First-principles data

[LDA] MgZr2N in R-3m: cell volume per atom = 17.2 A^3/atom
[rSCAN] cubic ZrNi₃B in No. 221: cell volume per atom = 11.9 A^3/atom
[r2SCAN] tetragonal Ba₂SrRuSe₆ in No. 87: cell volume per atom = 29.0 A^3/atom
[HISS] NbW2B6 in R-3m: cell volume per atom = 8.7 A^3/atom
[PBEsol] tetragonal NbAu₄ in No. 87, -1.6% [001] uniaxial strain: cell volume per atom = 16.9 A^3/atom
[Hartree-Fock] Hg2Zn3Se4Te in R3m, +0.5% biaxial strain in the (0001) plane: cell volume per atom = 29.2 A^3/atom
[r2SCAN-L] AgInGeSe4 in I-4, +1% uniaxial strain along [001]: cell volume per atom = 27.0 A^3/atom
[PET-OMat-S (machine-learned potential)] zinc-blende GaN in No. 216, -3% [111] uniaxial strain: cell volume per atom = 11.5 A^3/atom; vs experimental value: unstrained GaN (P63mc): volume 11.52 Å³/atom (diffraction)
[HSE06] orthorhombic ZnGaPO in No. 29: cell volume per atom = 15.8 A^3/atom
[r2SCAN] triclinic In₂AlGa₃As₆ in No. 1: cell volume per atom = 24.5 A^3/atom
[r2SCAN] cubic NbWMo₂ in No. 216: cell volume per atom = 16.2 A^3/atom
[PBEsol] In2Ga3P3As2 in R3m, +1.5% biaxial strain in the (11-20) plane: cell volume per atom = 23.7 A^3/atom
[r2SCAN] K2HgSiSSe3 in Cm: cell volume per atom = 28.5 A^3/atom
[optB88-vdW] Ca4AlAs in P4/mmm: cell volume per atom = 31.5 A^3/atom
[r2SCAN+D3(BJ)] tetragonal Cd₂Cu in No. 139: cell volume per atom = 17.1 A^3/atom
[r2SCAN] orthorhombic SnGe₂N₄ in No. 74, +1.5% equibiaxial strain in (010): cell volume per atom = 11.3 A^3/atom